Task: estimate the DFT (LDA) result for the (010) surface of cobalt platinum silicide (CoPtSi2) (space group Pmc21, No. 26) (film 11.8 angstroms in thickness).
Answer: work function φ 4.87 eV

Task: estimate the MACE-MPA-0 (machine-learned potential) result for Ce at the La position (CeLa) in CaC2-type LaC2 (1 out of 8).
Answer: substitution energy E_sub 0.24 eV

Q: What does PET-MAD-S 1.6 (machine-learned potential) give for hafnium titanium nitride (HfTi2N3) (space group P-3m1, No. 164)?
A: The bulk modulus B is 236 GPa.

Q: What does DFT (PBE) give for CsTeO4 (space group I41/amd, No. 141) (remark: doubtful: it includes the strain energy of another functional's geometry)?
A: The enthalpy of formation is -0.63 eV per atom.

Q: What does DFT (PBEsol) give for the Nb-Co-Al compound Nb3Co4Al5 (space group Pm, No. 6)?
A: The enthalpy of formation is -0.25 eV per atom.

Task: estimate the DFT (r2SCAN) result for the (100) surface of tin silicide (SnSi3) (space group Pmn21, No. 31) (H-passivated thin film, t = 6.0 Å).
Answer: IP 4.94 eV

Task: estimate the B3LYP result for aluminum gallium oxide (AlGaO3) (space group R3c, No. 161).
Answer: theoretical energy gap 6.13 eV
Experiment gives AlGaO3 (alloy, R-3c) a band gap of 6.45 eV (film, XPS energy-loss onset).

Task: estimate the optB88-vdW result for a neutral Lu vacancy in LuH2 (space group I4/mmm) (under -2% of biaxial strain in the (001) plane, 24-atom cell).
Answer: average DOS within approximately ±0.4 eV of the Fermi level 0.192 states/eV per atom

Task: estimate the DFT (LDA) result for the (110) surface of rock-salt ZnO (space group Fm-3m, No. 225) (film 10.7 angstroms in thickness) (remark: doubtful: it includes the strain energy of another functional's geometry).
Answer: specific surface energy 1.84 J/m^2

Task: estimate the DFT (r2SCAN) result for a sheet of Bi2Te2S (space group R-3m) (2 layers).
Answer: IP 5.27 eV

Task: estimate the DFT (PBEsol) result for the (010) surface of La-Au compound LaAu (space group Cmcm, No. 63) (film 11.4 angstroms in thickness).
Answer: specific surface energy 0.81 J/m^2

Q: What does DFT (r2SCAN) give for a neutral Ge vacancy (VGe) in Ge2SiN4 (space group I-42d, No. 122) (simulation box of 28 atoms)?
A: The net μ_spin per cell is 4 μB.

Task: estimate the r2SCAN+rVV10 result for the (100) surface of Ti2BC (space group P21/m, No. 11) (film 4.4 angstroms in thickness).
Answer: work function φ 3.26 eV

Q: What does DFT (PBEsol) give for yttrium aluminum nitride (YAl4N5) (space group C2/m, No. 12)?
A: The average nearest-neighbor distance around Al (CN = 6) is 2.096 angstrom.

Q: What does rev-vdW-DF2 give for Ge2SbScSe5 (space group P3m1, No. 156)?
A: The volume per atom is 24.1 A^3/atom.

Task: estimate the PET-OMAD-S (machine-learned potential) result for the (010) surface of Zn4S3Se (space group Cm, No. 8) (film 9.6 angstroms in thickness).
Answer: specific surface energy 0.41 J/m^2

Q: What does PW91 give for the (110) surface of Li-Ni-Cd-In compound LiNiCdIn (space group F-43m, No. 216) (film 9.0 angstroms in thickness) (remark: doubtful: it includes the strain energy of another functional's geometry)?
A: The specific surface energy is 0.98 J/m^2.

Q: What does DFT (PBE) give for Hg substituting for In in Ag6InSn (space group P4/mmm) (1 in 4) (remark: doubtful: the k-mesh, or the interpolation on it, may be too coarse)?
A: The average DOS within approximately ±0.4 eV of the Fermi level is 0.276 states/eV per atom.

Task: estimate the PBE+D3(BJ) result for an atomically thin sheet of ZrSeTe (space group P3m1, No. 156) (3-layer) (remark: doubtful).
Answer: work function φ 4.88 eV

Q: What does HSE06@PBE give for an atomically thin sheet of BiSbTe3 (space group C2/m, No. 12) (2-layer)?
A: The IP is 4.88 eV.

Q: What does vdW-DF-C09 give for yttrium chloride (YCl) (space group R-3m, No. 166)?
A: The volume per atom is 26.6 A^3/atom.

Task: estimate the vdW-DF result for In at the Mo position (InMo) (site 1 of 4) in Mo4S5Se3 (space group P3m1, No. 156) (1 out of 12) (remark: doubtful: the moment doesn't fit the electron count, so bands are partly filled on this k-mesh).
Answer: net μ_spin per cell 0.750 μB and highest spin magnetic moment among all atomic sites 0.215 μB

Task: estimate the PBE+D3(BJ) result for the (11-20) surface of Al5P2As3 (space group R3m, No. 160) (film 8.0 angstroms in thickness) (remark: doubtful: it includes the strain energy of another functional's geometry).
Answer: specific surface energy 0.99 J/m^2

Task: estimate the DFT (LDA) result for Sc at the Zr position (ScZr) in calcium zirconium oxide (CaZrO3) (space group P3m1, No. 156) (biaxially strained by +2% in the ordered crystal's own (0001) plane, 1 out of 6).
Answer: net μ_spin per cell 0.999 μB and highest spin magnetic moment among all atomic sites 0.090 μB